Calculated properties

Mo3VS8 (space group P-6m2) (-1.5% biaxial strain in the (0001) plane) was studied in PBE+D3(BJ), where its volume equals 16.6 A^3/atom.
Pb$_{2}$V (space group P6$_{2}$22, No. 180) was studied in MACE-MPA-0 (machine-learned potential), where its volume equals 24.7 A^3/atom.
MgZn3O4 (space group R3m) (+1% uniaxial strain along [1-100]) was studied in rigid-ion Morse (force field), where its volume equals 11.8 A^3/atom.
Within GGA-PBEsol, MnSe (space group P63/mmc) is found to have a volume of 17.7 A^3/atom. Experiment gives MnSe (P63mc) a volume of 24.70 Å³/atom (diffraction).
FeCuOTe (space group P4/nmm, No. 129) (+1.2% equibiaxial strain in (001)) was studied in rev-vdW-DF2, where its volume equals 18.3 A^3/atom.
TiZrPb$_{2}$O$_{6}$ (space group Pmm2, No. 25) was studied in SevenNet-0 (machine-learned potential), where its volume equals 14.5 A^3/atom.
Cu$_{4}$SrAs$_{2}$ (space group R$\bar{3}$m, No. 166) (-3% equibiaxial strain in (0001)) was studied in r²SCAN, where its volume equals 16.2 A^3/atom. In experiments on unstrained Cu4SrAs2 (R-3m), the volume is 17.08 Å³/atom (diffraction).
Within PBE+U, Ga$_{2}$Ni$_{2}$O$_{5}$ (space group P6$_{3}$/mmc, No. 194) is found to have a volume of 11.1 A^3/atom.
Within GGA-PBE, K5NaTe3 (space group P-62m) is found to have a volume of 45.1 A^3/atom.
NiSi2 (space group Fm-3m) was studied in r²SCAN, where its volume equals 13.0 A^3/atom. In experiments on it, the volume is 13.17 Å³/atom (diffraction).
Within GGA-PBEsol, PdPt$_{3}$Ge$_{2}$Si$_{2}$ (space group Pm, No. 6) (uniaxially strained by +0.8% along [100]) is found to have a volume of 15.5 A^3/atom.
IrRu$_{2}$NbO$_{8}$ (space group Imm2, No. 44) was studied in MACE-MPA-0 (machine-learned potential), where its volume equals 11.3 A^3/atom.